Crystal & Symmetry & lab value & Method & Remark & Computed E$_{gap}$ [eV] \\
\hline
ZnGe$_{2}$P$_{2}$ & No. 141 & - & r²SCAN & - & 0.00 \\
TlBiF$_{6}$ & No. 225 & - & G0W0 with spin-orbit coupling & - & 3.87 \\
CrAsTe & No. 31 & - & GGA-PBE & - & 0.00 \\
CsAuHfSe$_{2}$S & No. 63 & - & r2SCAN+rVV10 & - & 0.72 \\
Zr$_{3}$BeSi$_{3}$ & No. 44 & - & r²SCAN & - & 0.00 \\
GaO(OH) & Cm & GaO(OH) (α, orthorhombic, Pnma): optical gap = 5.27 eV (direct allowed, sol-gel film on quartz annealed at 300 C, UV-VIS absorption) & HSE & - & 5.30 \\
spinel CoFe$_{2}$O$_{4}$ & No. 227 & - & r²SCAN & - & 0.00 \\
PoOS & No. 129 & - & HSE & - & 1.48 \\
Bi2O2IBr & P4mm & Bi2O2IBr (alloy, P4/nmm): band gap = 1.81 eV (diffuse-reflectance absorption edge) & HSE & - & 2.31 \\
NaClF2 & P3121 & - & HSE & - & 4.51 \\
CsLaZnTe$_{3}$ & No. 63 & band gap = 2.12 eV (orthorhombic, approximate) & HSE & - & 2.32 \\
LiPrPb6 & Fm-3m & - & r²SCAN & 4f levels left out & 0.00 \\
Cs2AcBr5 & Pnma & - & HSEsol & - & 5.63 \\
ilmenite NaBiO3 & R-3 & band gap = 2.6 eV & an optimally tuned hybrid with spin-orbit coupling & - & 3.18 \\
Sr3CrO5 & I4/mcm & - & GGA-PBE & - & 0.91 \\
K$_{2}$NaN & No. 225 & - & HSE & - & 0.14 \\